First-principles data

## GaScO3 (R3m)
GGA-PBEsol results
lowest optical phonon at the zone centre (negative if imaginary): 100.5 cm⁻¹
mean electronic relative permittivity: 4.832
long-wavelength refractive index (mean over directions): 2.198
birefringence (extraordinary less ordinary index): -0.099

## TaMo3S7Te (P3m1), +4.5% shear strain between [11-20] and [1-100]
r²SCAN+D3(BJ) results
density of states within about 0.4 eV of the Fermi level: 0.220 states/eV per atom
energy relative to the unstrained cell: 9.405 meV/atom
shear stress: 3.492 GPa

## Pb3Hg2S2Te3 (Cm)
GGA-PBEsol results
shortest distance from Te to its first shell of neighbours: 2.751 Å
longest distance from Te to its first shell of neighbours: 3.239 Å

## La5Ag4Cd (P4/mmm), -1% biaxial strain in the (001) plane
r²SCAN results
density of states within about 0.2 eV of the Fermi level: 0.902 states/eV per atom
mean in-plane stress, positive in tension: -0.548 GPa

## Al4InCo (Pm)
MACE-MPA-0 (machine-learned potential) results
volume: 17.3 Å³/atom

## InZnAgTe3 (Cm)
LDA results
volume: 30.3 Å³/atom

## CO2 (P42/mnm), at 0.5 GPa
SevenNet-l3i5+D3(BJ) (machine-learned potential) results
volume: 13.6 Å³/atom
experiment: CO2 (Pa-3) at ambient pressure: volume 14.82 Å³/atom (150 K, diffraction)

## PbSnCaSrTe4 (P2/m), +3% uniaxial strain along [010]
HSE results
mean electron effective mass: 0.21 m_e

## CdHg3Zn4Se8 (P3m1), on the lattice of CdHg3Zn4S8
r²SCANh results
theoretical band gap: 0.96 eV

## MnRbSe2 (I-4m2)
SCAN+rVV10 results
formation energy: -0.93 eV/atom

## CuCo (Pm-3m)
optB86b-vdW results
density of states within about 0.2 eV of the Fermi level: 0.942 states/eV per atom
mean Fermi velocity: 3.067 10⁵ m/s
spin polarisation near the Fermi level: -70.93 %
largest spin moment on one atom: 1.400 μB

## PdCoSi (P63/mmc)
SevenNet-l3i5 (machine-learned potential) results
shear modulus (Hill average): 48.16 GPa
Young's modulus (Hill average): 134.6 GPa
elastic constant C11: 301.9 GPa
elastic constant C12: 228.4 GPa
elastic constant C13: 157.0 GPa
elastic constant C33: 291.2 GPa

## Ag4Cl2IBr (Ama2)
HSE results
volume: 30.6 Å³/atom

## PdCu2Cd2 (R-3m)
r²SCAN+D3(BJ) results
theoretical band gap: 0.00 eV

## BiSnAu (I4mm), on the lattice of AgSnBi
r²SCAN+rVV10 results
remark: doubtful
density of states within about 0.2 eV of the Fermi level: 0.466 states/eV per atom
mean Fermi velocity: 7.836 10⁵ m/s

## Cu2Mo2Nb3 (R3m), at 1.5 GPa
r²SCAN results
lattice constant a: 2.773 Å
lattice constant c: 49.87 Å
density: 8.964 g/cm³
mean distance to the nearest neighbour: 2.695 Å
shortest distance from Cu to its first shell of neighbours: 2.506 Å
longest distance from Cu to its first shell of neighbours: 2.773 Å